Simulation summary

With PET-OMat-S (machine-learned potential), we obtain for AlIn3N4 [P63mc] an atomic volume of 14.5 Å³/atom.
With GGA-PBE, we obtain for bcc Ta an atomic volume of 18.3 Å³/atom. Measurements on it find a volume of 18.06 Å³/atom (diffraction).